Computed values

Task: estimate the PET-MAD-S 1.6+D3(BJ) (machine-learned potential) result for ScZn3InO6 (R3m).
Answer: bulk modulus 154 GPa

Task: estimate the r²SCAN+rVV10 result for Ca2LaP2 (#166).
Answer: volume 32.4 Å³/atom

Q: What does MACE-MPA-0 (machine-learned potential) give for Sr2CaO2ClBr (I4mm)?
A: The E_form is -2.66 eV per atom.

Q: What does PBEsol give for ordered Mg0.25Hg0.375Zn0.375Se (#156)?
A: The volume is 25.7 Å³/atom.

Q: What does TASK give for RbAuO2 (C2/m)?
A: The spectral reflectance at 589 nm is 12.26 %, the index of refraction at 589 nm is 2.077, the Im(ñ) at 589 nm is 0.011, the index of refraction at 193 nm is 1.397 and the Im(ñ) at 193 nm is 0.267.

Q: What does HSE06 give for Li2ScTlS2Se2 (#1) (ε_[010] = -1.5%, uniaxial)?
A: The calculated E_g (direct) is 2.854 eV, the E_strained − E_unstrained is 0.354 meV atom⁻¹ and the uniaxial stress σ (positive in tension) is -0.292 GPa.

Q: What does revTPSS give for HfVBr6 (#162)?
A: The maximum spin magnetic moment on a single atom is 2.398 μ_B.

Q: What does PBEsol give for Ba2Ag5BiSe2S4 (#12)?
A: The polycrystalline longitudinal sound velocity is 3.498 km/s, the shear sound speed (polycrystalline) is 1.634 km/s and the Debye characteristic temperature from elastic data is 191.6 K.

Q: What does PBEsol give for Sc2Ni2Ge (#71)?
A: The average DOS within approximately ±0.2 eV of the Fermi level is 0.776 states/eV per atom, the G_Hill is 45.03 GPa, the Young's modulus E in the Hill approximation is 120.8 GPa, the Poisson's ratio (Voigt–Reuss–Hill average) is 0.342, the polycrystalline longitudinal sound velocity is 5.561 km/s and the shear sound speed (polycrystalline) is 2.727 km/s.

Q: What does rSCAN give for In2Ga2NP2As (#25) (remark: doubtful: it includes the strain energy of another functional's geometry)?
A: The E_form is -0.26 eV per atom.

Task: estimate the PBEsol result for ordered Sc0.25Ga0.5Al0.25N (#25) (remark: without LO-TO splitting).
Answer: highest-frequency Γ mode without LO–TO splitting 713 cm^-1

Task: estimate the HSE06 result for LuCuO2 (#166) (under biaxial strain of +2% in the (10-10) plane) (remark: without LO-TO splitting).
Answer: highest-frequency Γ mode without LO–TO splitting 651 cm^-1

Task: estimate the HLE17 result for TiSi2C3 (#156).
Answer: directional harmonic mean hole mass ⟨1/m_h*⟩⁻¹ 0.744 m₀

Q: What does SevenNet-0 (machine-learned potential) give for BaSr3Ag4Se6 (Cm)?
A: The shear sound speed (polycrystalline) is 1.598 km/s and the Debye characteristic temperature from elastic data is 177.8 K.

Q: What does rSCAN give for TaTi2W3C3 (#156)?
A: The volume is 12.7 Å³/atom.

Task: estimate the HSE06 result for ordered Sn0.25Ge0.625Si0.125 (#156) (ε_[0001] = -1.5%, uniaxial).
Answer: calculated bandgap energy 0.00 eV

As measured, CuIn0.5Ga0.5SeS (alloy, I-42d) has a band gap of 1.56 eV (nanostructure, 295 K, optical absorption).
Q: What does r2SCAN give for ordered CuIn0.5Ga0.5SeS (#42)?
A: The calculated bandgap energy is 0.38 eV.

Q: What does r2SCAN give for Fr2AgYBr2Cl4 (#139)?
A: The static dielectric constant κ is 9.2.

Q: What does HSE06 give for FePt2Ni (P4/mmm) (remark: without LO-TO splitting)?
A: The highest-frequency Γ mode without LO–TO splitting is 246 cm^-1.

Q: What does PBEsol give for GdSnO (#129)?
A: The E_form is -2.25 eV per atom.

Task: estimate the HSE06 result for Al4NP2As (Pmm2).
Answer: calculated bandgap energy 1.55 eV

Task: estimate the r2SCAN result for Pb4SnS3Se2 (#44) (under biaxial strain of -2% in the (100) plane) (remark: without LO-TO splitting).
Answer: highest-frequency Γ mode without LO–TO splitting 221 cm^-1

Task: estimate the r2SCAN result for Bi2VSbO8 (#82) (under 20 GPa pressure).
Answer: volume change -11.09 %

Task: estimate the HSE06 result for Ga2Al2N3P (P3m1) (+1.6% biaxial strain in the (0001) plane).
Answer: volume 13.1 Å³/atom